Simulation summary

Formula  Space group  Case  Functional  Result  experimental value
Cd2Cu5S7  R3m  -  r2SCAN  density 4.713 g/cm³; mean distance to the nearest neighbour 2.289 Å; lattice constant a 3.740 Å; lattice constant c 66.91 Å; mean distance from the Cu site to its 4 nearest neighbours 2.269 Å  -
Sr2Pd3CdBi4  P-4m2  -  r2SCAN  density 8.997 g/cm³; mean distance to the nearest neighbour 2.946 Å; lattice constant a 4.776 Å; lattice constant c 11.67 Å; mean distance from the Cd site to its 4 nearest neighbours 2.908 Å  -
Be<sub>4</sub>HgS<sub>2</sub>Te<sub>3</sub>  R3m  -  r2SCAN  density 5.293 g/cm³; mean distance to the nearest neighbour 2.296 Å; lattice constant a 3.896 Å; lattice constant c 48.94 Å; mean distance from the Be site to its 4 nearest neighbours 2.344 Å  -
Fe2AlGe  I4/mmm  -  PBEsol  density 7.701 g/cm³; mean distance to the nearest neighbour 2.428 Å; lattice constant a 8.029 Å; lattice constant c 5.654 Å  -
Ni<sub>3</sub>Pt<sub>4</sub>Mn  I4/mmm  -  PBEsol  density 16.12 g/cm³; mean distance to the nearest neighbour 2.606 Å; lattice constant a 3.801 Å; lattice constant c 14.43 Å; mean distance from the Mn site to its 12 nearest neighbours 2.646 Å  -
Sn2Pb2SeTe3  I4/mmm  -  r2SCAN  density 7.121 g/cm³; mean distance to the nearest neighbour 3.132 Å; lattice constant a 6.390 Å; lattice constant c 12.72 Å; mean distance from the Pb site to its 6 nearest neighbours 3.192 Å  -
Rb2KHg3Sb2  No. 166  -  r2SCAN  density 6.218 g/cm³; mean distance to the nearest neighbour 3.341 Å; lattice constant a 6.314 Å; lattice constant c 24.49 Å; mean distance from the Hg site to its 2 nearest neighbours 3.124 Å  -
CsCa2BiO5  Immm  -  HSE06  density 5.776 g/cm³; mean distance to the nearest neighbour 2.241 Å; lattice constant a 4.233 Å; lattice constant b 6.237 Å; lattice constant c 10.93 Å; mean distance from the Cs site to its 10 nearest neighbours 3.161 Å  -
Ga<sub>3</sub>Te<sub>4</sub>  C2/m  -  r2SCAN  density 5.778 g/cm³; mean distance to the nearest neighbour 2.668 Å; lattice constant a 13.82 Å; lattice constant b 4.244 Å; lattice constant c 7.257 Å; β of the conventional cell 103.6 °  -
C15 Ni<sub>2</sub>Hf  -  -  r2SCAN  density 12.19 g/cm³; mean distance to the nearest neighbour 2.564 Å; lattice constant a 6.858 Å; mean distance from the Hf site to its 16 nearest neighbours 2.875 Å  a = 6.906 Å (diffraction)
LiGeN  Pnma  -  PBEsol  density 2.085 g/cm³; mean distance to the nearest neighbour 1.786 Å; lattice constant a 9.220 Å; lattice constant b 3.644 Å; lattice constant c 8.871 Å; mean distance from the Ge site to its first shell of neighbours 1.683 Å  -
BiMg<sub>2</sub>KCsSb  Aem2  -  HSE06  density 4.232 g/cm³; mean distance to the nearest neighbour 3.209 Å; lattice constant a 9.830 Å; lattice constant b 9.829 Å; lattice constant c 17.91 Å; mean distance from the Cs site to its first shell of neighbours 4.054 Å  -
Ga<sub>3</sub>PdPt<sub>2</sub>LaCa<sub>2</sub>  Amm2  -  r2SCAN  density 8.330 g/cm³; mean distance to the nearest neighbour 2.779 Å; shortest distance from Ca to its first shell of neighbours 2.960 Å; longest distance from Ca to its first shell of neighbours 3.291 Å  -
A15 AuV<sub>3</sub>  -  uniaxial strain ε = +1% along [110]  r2SCAN  density 10.19 g/cm³; mean distance to the nearest neighbour 2.493 Å; shortest distance from V to its first shell of neighbours 2.419 Å; longest distance from V to its first shell of neighbours 2.996 Å; mean transverse strain -0.353 %  -
RuNbSi  P-62m  -  r2SCAN  density 8.361 g/cm³; mean distance to the nearest neighbour 2.524 Å; lattice constant a 6.371 Å; lattice constant c 3.764 Å; mean distance from the Nb site to its 11 nearest neighbours 2.823 Å  -
Al<sub>3</sub>Co<sub>4</sub>W  I4/mmm  -  PBEsol  density 8.734 g/cm³; mean distance to the nearest neighbour 2.486 Å; lattice constant a 4.087 Å; lattice constant c 11.39 Å; mean distance from the W site to its 8 nearest neighbours 2.484 Å  -
V<sub>4</sub>Ti  Fmmm  -  PBEsol  density 6.137 g/cm³; mean distance to the nearest neighbour 2.501 Å; lattice constant a 3.001 Å; lattice constant b 4.337 Å; lattice constant c 20.93 Å; mean distance from the V site to its first shell of neighbours 2.706 Å  -
Co<sub>2</sub>Pt<sub>5</sub>Zr  I4/mmm  -  r2SCAN  density 16.52 g/cm³; mean distance to the nearest neighbour 2.660 Å; lattice constant a 3.932 Å; lattice constant c 15.40 Å; mean distance from the Co site to its 12 nearest neighbours 2.697 Å  -
Rh<sub>4</sub>RuSi<sub>5</sub>  Cmmm  -  PBEsol  density 8.547 g/cm³; mean distance to the nearest neighbour 2.544 Å; lattice constant a 3.990 Å; lattice constant b 19.99 Å; lattice constant c 3.182 Å; mean distance from the Rh site to its 14 nearest neighbours 2.721 Å  -
Ti<sub>4</sub>C<sub>3</sub>  R-3m  -  r2SCAN  density 4.681 g/cm³; mean distance to the nearest neighbour 2.103 Å; lattice constant a 3.074 Å; lattice constant c 29.58 Å; mean distance from the Ti site to its first shell of neighbours 2.148 Å  -
GePb<sub>2</sub>  P-3m1  -  r2SCAN  density 9.343 g/cm³; mean distance to the nearest neighbour 3.080 Å; lattice constant a 3.429 Å; lattice constant c 34.00 Å; mean distance from the Pb site to its 4 nearest neighbours 3.397 Å  -
TlCs<sub>2</sub>Cl<sub>3</sub>  Immm  -  HSE06  density 3.952 g/cm³; mean distance to the nearest neighbour 3.365 Å; lattice constant a 4.835 Å; lattice constant b 6.885 Å; lattice constant c 14.55 Å; mean distance from the Cl site to its 6 nearest neighbours 3.433 Å  -
SnWHfS<sub>6</sub>  R-3  -  r²SCAN+rVV10  density 5.668 g/cm³; mean distance to the nearest neighbour 2.497 Å; lattice constant a 6.314 Å; lattice constant c 34.29 Å; mean distance from the W site to its 6 nearest neighbours 2.417 Å  -
BiTi<sub>2</sub>Nb<sub>2</sub>Sb  I4mm  -  r2SCAN  density 8.190 g/cm³; mean distance to the nearest neighbour 2.838 Å; lattice constant a 4.290 Å; lattice constant c 13.49 Å; mean distance from the Nb site to its 5 nearest neighbours 2.837 Å  -